Within PBEsol, TlCuO2 in P63/mmc is found to have an average DOS within approximately ±0.4 eV of the Fermi level of 0.718 states/eV per atom.
tetragonal Zr2Si in I4/mcm was studied in PBEsol, where its E_f equals -0.85 eV per atom. Measurements on it find a formation enthalpy of -210 kJ/mol, or -0.724 eV/atom (298 K).
Within HSE06, rhombohedral Ti2Fe3As2 in R3m is found to have a calculated energy gap of 1.76 eV.
tetragonal LaAg2AlIn in I4mm (3 + 3 superlattice) was studied in TM, where its calculated energy gap equals 0.00 eV.
cubic Ta6GaPt in Pm-3 was studied in PBEsol, where its E_f equals -0.27 eV per atom.
trigonal ScAgCdP2 in P3m1 was studied in PET-OMat-S (machine-learned potential), where its E_f equals -0.53 eV per atom.
rhombohedral CoPdMnNi in R-3m (2 + 2 superlattice) was studied in PBEsol, where its average DOS within approximately ±0.4 eV of the Fermi level equals 1.414 states/eV per atom, its spin polarisation in the vicinity of the Fermi level equals -16.20 % and its maximum site-projected spin moment equals 1.791 μ_B.
Within r²SCAN, tetragonal Sc4FeCo in I422 is found to have a calculated energy gap of 0.00 eV.
orthorhombic RbGaS2 in Ama2 was studied in PET-OMat-S (machine-learned potential), where its E_f equals -1.02 eV per atom.
Within r²SCAN, Rb2MnBr2Cl2 in Cmm2 (2 + 2 superlattice) (remark: not the ground state) is found to have an E_f of -1.90 eV per atom.
orthorhombic Ta2Nb2FePt in Cmme (1 + 1 superlattice) was studied in SevenNet-0 (machine-learned potential), where its E_f equals -0.34 eV per atom.
hexagonal Pu2Ir3Rh3B4 in P6/mmm (1 + 1 superlattice) was studied in PBEsol+SOC, where its average DOS within approximately ±0.4 eV of the Fermi level equals 0.861 states/eV per atom, its maximum site-projected spin moment equals 4.732 μ_B and its maximum absolute m_orb over all atomic sites equals 2.990 μ_B.
Within HSE06, V10PtRh in Pmmm (1 + 1 superlattice) is found to have a calculated energy gap of 0.00 eV.
rhombohedral TaRhCuNi3 in R3m was studied in r²SCAN+rVV10, where its average DOS within approximately ±0.4 eV of the Fermi level equals 0.909 states/eV per atom.
Within PBEsol, rhombohedral ZnCdGa2O5 in R3m (1 + 1 superlattice) is found to have an E_f of -1.57 eV per atom.
Within r²SCAN+rVV10, monoclinic Hf3Zr3Pt4Ni2 in Pm (1 + 1 superlattice) is found to have an average DOS within approximately ±0.4 eV of the Fermi level of 0.655 states/eV per atom.
rhombohedral PdAu in R-3m (4 + 4 superlattice) was studied in TPSS, where its atomic volume equals 16.3 Å^3/atom.
Within HSE06, wurtzite-derived Mg2PN3 is found to have a CBM effective mass of 0.40 m₀.
Within HSE06, monoclinic Mo2NiPt in P2/m (2 + 2 superlattice) is found to have an atomic volume of 13.9 Å^3/atom.
A free-standing 2D crystal of SiS2 (two layers, turned 180°, S over a deeper S) was studied in HSE06+D3, where its a-axis lattice constant equals 3.258 angstrom, its ⟨d_NN⟩ equals 2.289 angstrom, its thickness between the outermost atoms equals 8.644 angstrom and its distance between the centres of the two layers equals 6.036 angstrom.
Within r²SCAN, monoclinic MgZnSbN3 in Cm (2 + 2 superlattice) is found to have a CBM effective mass of 0.15 m₀.
trigonal NaCuMnTeSe in P3m1 (1 + 1 superlattice) was studied in HSE06, where its atomic volume equals 23.8 Å^3/atom.
tetragonal ScHfRuCo in P4mm was studied in r²SCAN, where its total magnetic moment per atom equals 0.10 μB per atom.
Within HSE06, 2H-CuGaO2 is found to have an atomic volume of 11.0 Å^3/atom. In experiments on CuGaO2 (R-3m), the volume is 11.32 Å³/atom (diffraction).